Within HSE06, CsMgBiBr6 [P-31c] is found to have a theoretical smallest direct gap of 4.544 eV and a hole mass (harmonic mean over directions) of 7.285 m_e.
Within PBEsol, Bi2SnTeSe4 [P1] is found to have a density of 6.210 g/cm³, a mean distance to the nearest neighbour of 2.655 Å, a lattice constant a of 6.251 Å, a lattice constant b of 7.077 Å, a lattice constant c of 7.255 Å and a mean distance from the Bi site to its 3 nearest neighbours of 2.845 Å.
Ti2Ir2Co2ZnGa [P-4m2] was studied in OFR2, where its volume equals 13.1 Å³ per atom.
La2Ni2O5 [C2/c] (under an applied pressure of 4 GPa) was studied in PBEsol, where its density of states within about 0.4 eV of the Fermi level equals 0.263 states/eV per atom, its spin polarisation near the Fermi level equals -32.61 % and its largest spin moment on one atom equals 0.896 μB.
IrIn2 [Fm-3m] was studied in BLYP, where its density of states within about 0.2 eV of the Fermi level equals 0.521 states/eV per atom, its mean Fermi velocity equals 7.746 10⁵ m/s, its shear modulus (Hill average) equals 28.28 GPa, its Young's modulus (Hill average) equals 76.46 GPa, its elastic constant C11 equals 122.1 GPa and its elastic constant C12 equals 67.86 GPa.
Within PET-MAD-S 1.6 (machine-learned potential), WV4C5 [P3m1] is found to have a volume of 10.5 Å³ per atom.
Within LDA, Mg2ZnAl [P4mm] is found to have a formation energy of 0.01 eV per atom.
Within r2SCAN, TiNb6Ga [Amm2] is found to have a formation energy of -0.11 eV per atom.
Within HSE06, WRh3 [Pm-3m] is found to have a lowest optical phonon at the zone centre (negative if imaginary) of 88.13 cm⁻¹.
Within OFR2, Nb2VPt [P42/mmc] (spins ferromagnetic) (remark: doubtful) is found to have a volume of 16.0 Å³ per atom.
Within PBEsol, NiAl2Cu3 [Pmmm] is found to have a volume of 11.9 Å³ per atom.
Within PBEsol, pre-perovskite PbTiO3 (under an applied pressure of 5 GPa) is found to have a volume of 13.5 Å³ per atom. In the lab, PbTiO3 (I4/m) at ambient pressure shows a volume of 14.65 Å³/atom (293 K, diffraction).